| Compound | Symmetry | Case | Functional | Remark | Result | measured |
|---|---|---|---|---|---|---|
| Na$_2$HgSnS$_2$Te$_2$ | Fmm2 | uniaxially strained by +0.5% along [001] | HSE | - | theoretical band gap 0.70 eV | - |
| KHf2Cl6 | P-31m | - | r²SCAN | - | average volume per atom 27.6 Å³ per atom | - |
| Nb$_2$WCo$_4$Ag | Pmmm | - | r²SCAN | - | DOS within ~0.2 eV of E$_F$ 0.858 states/eV per atom | - |
| Cr$_6$AlP | Pm$\bar{3}$ | - | MS1 | - | formation energy from the elements -0.01 eV per atom | - |
| VNbTaO$_6$ | P4$_2$nm | - | WC | not the ground state | DOS within ~0.4 eV of E$_F$ 0.364 states/eV per atom; spin polarization near the Fermi level 43.43 %; largest local magnetic moment (spin contribution) 2.197 μB | - |
| C$_2$H$_6$N$_{10}$O$_2$ | P$\bar{1}$ | biaxially strained by -1% in the (001) plane | r²SCAN+D3(BJ) | - | average volume per atom 8.5 Å³ per atom | unstrained C2H6N10O2 (P-1): volume 8.77 Å³/atom (298 K, diffraction) |
| CaZrIrAl | F$\bar{4}$3m | - | HSE | - | theoretical smallest valence-to-conduction band gap at the same k-point 1.973 eV | - |
| ZrTi3O8 | Pm | +2.4% uniaxial strain along [010] | WC | - | hole eff. mass (directional harmonic avg.) 1.453 m_e | - |
| Rb$_4$HfO$_4$ | I$\bar{4}$2m | - | HSE | - | density ρ 3.577 g/cc; ⟨d$_{NN}$⟩ 2.324 Å; length of lattice vector a 6.828 Å; lattice constant c 11.63 Å; average distance from the O site to its first coordination shell 1.953 Å | - |
| CoNi$_5$S$_8$ | F$\bar{4}$3m | uniaxially strained by +1.6% along [110] | optPBE-vdW | - | DOS within ~0.4 eV of E$_F$ 0.598 states/eV per atom | - |
| TiV$_2$Mo | Fm$\bar{3}$m | - | LDA | without LO-TO splitting | ω$_{max}$(Γ) 262 cm-1 | - |
| Mn$_2$Pt | P$\bar{3}$m1 | under 20 GPa pressure | GGA-PBEsol | doubtful | spin polarization near the Fermi level 35.79 % | - |
| SrAu2GeO4 | I222 | -1% uniaxial strain along [010] | HSE | - | theoretical band gap 1.42 eV | - |
| Au$_8$In$_2$SnPbSb$_4$ | Cmmm | sheared by +1.5% between the [100] and [010] axes | OFR2 | - | DOS within ~0.4 eV of E$_F$ 0.436 states/eV per atom | - |
| Ta$_2$GaC MAX phase | P6$_3$/mmc | uniaxially strained by +1.5% along [1$\bar{1}$00] | r²SCAN | - | theoretical band gap 0.00 eV | - |
| PdPt2NiGe2 | P3m1 | -1.5% uniaxial strain along [1-100] | MACE-MPA-0 (machine-learned potential) | - | energy relative to the unstrained structure 1.116 meV per atom; uniaxial stress σ (positive in tension) -1.568 GPa | - |
| TiRu$_4$Ge$_3$ | I4/mmm | - | GGA-PBEsol | - | DOS within ~0.2 eV of E$_F$ 0.135 states/eV per atom; G$_{VRH}$ 86.03 GPa; modulus of elasticity (Hill average) 230.8 GPa; elastic stiffness c11 368.6 GPa; elastic stiffness c12 206.4 GPa; elastic stiffness c13 153.4 GPa | - |
| Pt$_2$CoPdNi$_4$Si$_4$ | Pmm2 | - | PET-OMAD-S (machine-learned potential) | - | average volume per atom 12.1 Å³ per atom | - |
| SrAg$_3$ | Pnma | - | HSE | - | DOS within ~0.4 eV of E$_F$ 0.344 states/eV per atom; structural energy difference relative to the R$\bar{3}$m form -26.21 meV per atom | - |
| Ti4SnC2Se | P-6m2 | - | optB86b-vdW | - | DOS within ~0.2 eV of E$_F$ 0.461 states/eV per atom | - |
| Ba$_3$GeO | Pnma | - | r²SCAN | - | average volume per atom 31.0 Å³ per atom | - |
| MgRh$_6$Cu | C2/m | - | GGA-PBEsol | - | average volume per atom 13.6 Å³ per atom | - |
| Ti$_3$FeS$_6$ | R$\bar{3}$ | - | HSE | - | DOS within ~0.2 eV of E$_F$ 0.264 states/eV per atom | - |
| Cd2Sn2HgTe5 | Cm | - | PET-OMAD-S (machine-learned potential) | - | G$_{VRH}$ 20.01 GPa; modulus of elasticity (Hill average) 53.04 GPa; Poisson's ratio ν$_H$ in the Hill approximation 0.326; longitudinal sound velocity v$_l$ (polycrystalline) 3.184 km/s; aggregate shear-wave velocity V$_S$ 1.620 km/s; θ$_D$ from the mean sound velocity 177.3 K | - |
| AgGaP$_2$Se$_6$ | P$\bar{3}$1c | - | evGW@r²SCAN | - | theoretical smallest valence-to-conduction band gap at the same k-point 1.843 eV | AgGaP2Se6 (α, orthorhombic, Pbca): band gap 2.6 eV |
| MgRuIn | Amm2 | biaxially strained by -1.2% in the (001) plane | r²SCAN | - | energy relative to the unstrained structure 3.607 meV per atom; average in-plane normal stress (+ tensile, − compressive) -2.912 GPa | - |
| Ba$_2$Cu$_2$AsSbF$_2$ | P4mm | biaxially strained by -1.2% in the (001) plane | r²SCAN | - | DOS within ~0.2 eV of E$_F$ 0.356 states/eV per atom; average in-plane normal stress (+ tensile, − compressive) -0.943 GPa | - |
| Ti$_6$PdSn | P3 | - | GGA-PBEsol | - | average volume per atom 16.4 Å³ per atom | - |
| Cs$_2$Tl$_2$NiPdSe$_4$ | Pmm2 | - | r²SCAN | - | length of lattice vector a 3.688 Å; lattice parameter b 8.179 Å; lattice constant c 10.01 Å; density ρ 6.357 g/cc; ⟨d$_{NN}$⟩ 2.799 Å | - |
| CaLaMn4Ge4 | P4/mmm | - | HSE | - | theoretical band gap 0.00 eV | - |
| SrEuPd$_2$As$_2$ | Imm2 | - | GGA-PBEsol | - | DOS within ~0.4 eV of E$_F$ 1.604 states/eV per atom; spin polarization near the Fermi level 66.80 %; largest local magnetic moment (spin contribution) 6.617 μB | - |
| V$_2$MoO$_8$ | Cmm2 | uniaxially strained by -1.5% along [100] | GW (G0W0 from r²SCAN) | - | theoretical band gap 2.13 eV | - |